wurtzite BAs [P6_3mc, #186] / r2SCAN shifted to the HSE06 gap / static refractive index n(0) 2.92 / ε∞ 8.51 / refractive index at 589 nm 3.07 / long-wavelength refractive-index anisotropy 0.081 / optical birefringence at 589 nm 0.109 / absorption threshold for vertical transitions at α = 1 μm⁻¹ 3.56 eV; vs measured: BAs (F-43m): refractive index 3.29 (at 657 nm, Fabry-Perot interference)
GeS [P3m1] / r2SCAN+rVV10 / ΔEf -0.21 eV/atom; vs measured: GeS (Pnma): formation enthalpy -17 kcal/mol (298 K)
CaBa2B6O12 [R-3c, #167] / r²SCAN / electron band mass 0.57 mₑ
SrBa2Te3 [P-3m1, #164] / r2SCAN+rVV10 shifted to the HSE06 gap / static refractive index n(0) 2.33 / ε∞ 5.42 / refractive index at 589 nm 2.52 / long-wavelength refractive-index anisotropy 0.004 / optical birefringence at 589 nm 0.007 / absorption threshold for vertical transitions at α = 1 μm⁻¹ 2.84 eV
Cu2Sr3Si2 [C2/m, #12] / r²SCAN / ΔEf -0.28 eV/atom
TiCr2Li2S6 [C2/m, #12] / r²SCAN / energy separation to the next valence band of the same spin 0.00 eV
PbAg2BaF8 [I-4, #82] / r²SCAN / V/N 16.4 Å3/atom
AgNiScF6 [P-31c] / r2SCAN+U shifted to the HSE06 gap / static refractive index n(0) 1.53 / ε∞ 2.35 / refractive index at 589 nm 1.54 / long-wavelength refractive-index anisotropy 0.025 / optical birefringence at 589 nm 0.026 / Abbe value 61
SrBa2Ge12O27 [C2, #5] / r²SCAN / mean Bader atomic volume of barium 25.3 Å^3 / mean Bader atomic volume of strontium 19.1 Å^3 / mean Bader atomic volume of germanium 7.1 Å^3 / mean Bader atomic volume of oxygen 14.7 Å^3
Mo6VTi [P4/mmm, #123] / r²SCAN / bandwidth of hyperbolic dispersion 0.00 eV / average interband ε₂ between 800 and 2500 nm 43
NH4CdCl3-type HfSrSe3 / HSE / computed bandgap 0.89 eV
Ag3SbS4 [I-42m, #121] / r²SCAN / ΔEf -0.18 eV/atom
InLa2 [P-6m2, #187] / r²SCAN / V/N 33.3 Å3/atom
AlIrZrMg [F-43m, #216] / HSE / computed bandgap 1.43 eV
Zn2Cu5Ni2 [Cm, #8] / r²SCAN / ΔEf -0.07 eV/atom
cubic Mg2Si / r²SCAN / 3p orbital population per Si atom (occupied states) 4.6 / VBM-referenced center of mass of the occupied Si 3p partial DOS -2.24 eV
ZnAuAgZr [F-43m, #216] / r²SCAN / imaginary dielectric function ε2 (interband only) at 3 eV 13 / imaginary dielectric function ε2 (interband only) at 5 eV 12
ZnRu5Ti4 [P4/mmm, #123] / r²SCAN / principal component of the electric field gradient at the zinc site -0.78 ×10²¹ V/m² / EFG asymmetry parameter η at the Zn site 0.00 / magnitude of CQ(Zn) 2.29 MHz / highest Zn NQR frequency 0.686 MHz
RuFr3H7 [Fmm2, #42] / r2SCAN shifted to the HSE06 gap / index of refraction for a-polarized light (589 nm) 1.96 / RI at 589 nm (along b) 1.99 / refractive index nc at 589 nm 1.95
Al4Au2Ba3 [C2/m, #12] / r²SCAN / unscreened free-carrier plasma energy ħω_p 2.76 eV / lowest unscreened intraband plasma energy over electric-field directions 1.82 eV / position of the lowest plasmon resonance 9.30 eV / plasmonic FOM (−Re ε/Im ε) at 633 nm 0.22 / solar absorptance αs (opaque) 45 % / T_lum (film thickness 10 nm) 37 %
AlFe6Nb5 [Immm, #71] / r²SCAN / mean Bader atomic volume of niobium 14.4 Å^3 / mean Bader atomic volume of iron 14.8 Å^3 / mean Bader atomic volume of aluminum 9.2 Å^3
K2ZnPo2 [Ibam] / r2SCAN+rVV10 / electron band mass 0.17 mₑ
Bi4In [C2/m, #12] / r2SCAN+rVV10 / mean Bader atomic volume of indium 27.6 Å^3 / mean Bader atomic volume of bismuth 35.1 Å^3
CuErGe [P6_3mc, #186] / r²SCAN / modulus of rigidity 63.6 GPa / Young's modulus 158 GPa / Poisson's ratio (μ) 0.24 / ρ_calc 9.24 g cm⁻³ / B 95.7 GPa / universal anisotropy index A^U 0.65
CuLaSi3 [I4mm, #107] / r²SCAN / Cu–Si nearest-neighbor distance 2.41 Å / La–Si nearest-neighbor distance 3.18 Å
InPd5 [P-62m, #189] / r²SCAN / R(450 nm) 56 % / R(550 nm) 61 % / R(633 nm) 63 % / R(650 nm) 63 %
BiNaCs2 [P6_3/mmc, #194] / r2SCAN+rVV10 / computed minimum direct band gap 0.48 eV / computed SOC-corrected band gap 0.07 eV
Pt4Pd4Ir [I4/mmm, #139] / r²SCAN / on-site magnetic moment m_Ir 0.87 μB / on-site magnetic moment m_Pd 0.42 μB / on-site magnetic moment m_Pt 0.39 μB
Sn5AuTe4 [I4/mmm, #139] / r2SCAN+rVV10 / Au–Sn nearest-neighbor distance 2.76 Å / Sn–Te nearest-neighbor distance 3.09 Å
Sr2RhPd3Ge4 [P-4m2] / r²SCAN / Pd–Ge nearest-neighbor distance 2.51 Å / Rh–Ge nearest-neighbor distance 2.51 Å / Sr–Pd nearest-neighbor distance 3.28 Å
Cs6RuF12 [R-3] / r²SCAN / saturation magnetisation μ_0M_s 0.086 T / spin polarization at EF -100 %
La5Bi2Sb2 [Cmce] / r2SCAN+rVV10 / average La Bader charge 1.34 e / average Bi Bader charge -1.67 e / average Sb Bader charge -1.68 e